Computed values

When neutral antimony on the indium site ($\mathrm{Sb_{In}}$) in orthorhombic In$_2$Ga$_4$P$_3$Sb$_3$ [#25] (relative to the pure elements, supercell of 24 atoms) is calculated with PET-MAD-S 1.6 (machine-learned potential), the formation energy is 1.7 eV.
When PbMg2S3O12 [P63/m] is calculated with r2SCAN meta-GGA, the volume is 13 Å³/atom.
When the (100) surface of HfO2 [Pca21] (5.3 Å film) is calculated with DFT (PBE), the ionization energy is 7.3 eV.
When neutral hydrogen at an interstitial site ($\mathrm{H_{i}}$) in Nb$_2$CAs MAX phase (relative to the pure elements, supercell of 32 atoms) is calculated with rSCAN (remark: doubtful: it includes the strain energy of another functional's geometry), the formation energy is 1.4 eV.
When a 2D slab of orthorhombic MnFeSSe [#25] (1 layer thick) is calculated with vdW-DF-cx (remark: doubtful: it includes the strain energy of another functional's geometry), the formation energy is -0.3 eV/atom.
When a (001) film of MoSi2 (about 8 Å thick) is calculated with rSCAN, the work function is 4.6 eV.
When monoclinic K$_2$Zn$_2$O$_3$ [#14] is calculated with MACE-MPA-0 (machine-learned potential), the formation energy is -1.5 eV/atom.
When the (001) tetragonal PbWO$_4$ surface (11.6 Å slab) is calculated with DFT-LDA, the ionization energy is 7.1 eV.
We ran DFT-LDA on the (100) surface of TiVO4 [Cmmm] (12.8 Å film) and found that its work function is 5.9 eV.
When a 2D slab of rhombohedral WS$_2$ (1 layer thick) is calculated with r2SCAN+D3(BJ), the ionization energy is 5.9 eV. In the lab, WS2 (R3m) shows an ionisation energy of 5.74 eV (film, 1 layer).
When neutral interstitial gallium ($\mathrm{Ga_{i}}$) in cubic Al$_3$GaAs$_4$ [#215] (32-atom simulation cell) is calculated with DFT (PBEsol), the largest shift of a host atom is 0.251 Å.
We ran PET-MAD-S 1.6+D3(BJ) (machine-learned potential) on monoclinic In$_2$Sc$_5$N$_7$ [#12] and found that its volume is 12 Å³/atom.